Task: estimate the PBEsol result for Sn2CdPbSe4 (P2/m) (+0.75% uniaxial deformation along [100]).
Answer: strain-induced change in total energy 0.223 meV per atom and uniaxial stress (tension positive) 0.368 GPa

Q: What does PBEsol+DMFT give for SnRh2Y (I4/mmm)?
A: The largest long-lived d-shell local moment in the paramagnetic state is 0.000 μ_B, the largest unscreened (instantaneous) d-shell local moment is 1.171 μ_B and the mass enhancement m*/m is 1.082.

Q: What does Stillinger-Weber (force field) give for zinc sulphide (ZnS) (P3m1) (under biaxial strain of +2.4% in the (0001) plane)?
A: The strain-induced change in total energy is 6.603 meV per atom and the ⟨σ∥⟩ (tension positive) is 2.320 GPa.

Q: What does PBEsol give for Ni3Sn-type InSc3?
A: The lowest Γ-point phonon frequency excluding acoustic modes (imaginary reported as negative) is 87.29 cm-1.

Task: estimate the r2SCAN+D4 result for BaSrCu2S2F2 (P4mm) (+2.4% shear strain between [110] and [001]).
Answer: static relative permittivity 12.5

Task: estimate the r2SCAN+D3(BJ)-ATM+SOC result for LuSF (P4/nmm).
Answer: volume per atom 15.2 A^3/atom
Experimentally, LuSF (R-3m) has a volume of 18.72 Å³/atom (diffraction).

Q: What does PET-OMat-S (machine-learned potential) give for InY2S (R-3m)?
A: The elastic constant C44 is 51.00 GPa, the Poisson's ratio from the Hill-averaged bulk and shear moduli is 0.282, the longitudinal sound speed in the polycrystalline material is 4.513 km/s, the isotropic aggregate VS is 2.486 km/s and the Debye temperature ΘD from the average sound velocity is 281.5 K.

Task: estimate the PBEsol result for HgBeS2 (P-4m2) (-1.5% uniaxial deformation along [001]).
Answer: strain-induced change in total energy 0.889 meV per atom and uniaxial stress (tension positive) -0.950 GPa

Task: estimate the r2SCAN result for FeNbP (F-43m).
Answer: volume per atom 14.1 A^3/atom

Task: estimate the PET-MAD-S 1.6 (machine-learned potential) result for K2TeBr4I2 (I4/m) (under biaxial strain of +1.5% in the (001) plane).
Answer: volume per atom 37.7 A^3/atom

Q: What does r2SCAN give for HfPd5 (Cmmm) (on the lattice of TiPd5)?
A: The density of states within about 0.2 eV of the Fermi energy is 0.343 states/eV per atom.

Q: What does PBEsol+DMFT give for B2 RuAl (Pm-3m)?
A: The largest long-lived d-shell local moment in the paramagnetic state is 0.132 μ_B, the largest unscreened (instantaneous) d-shell local moment is 1.407 μ_B and the mass enhancement m*/m is 1.202.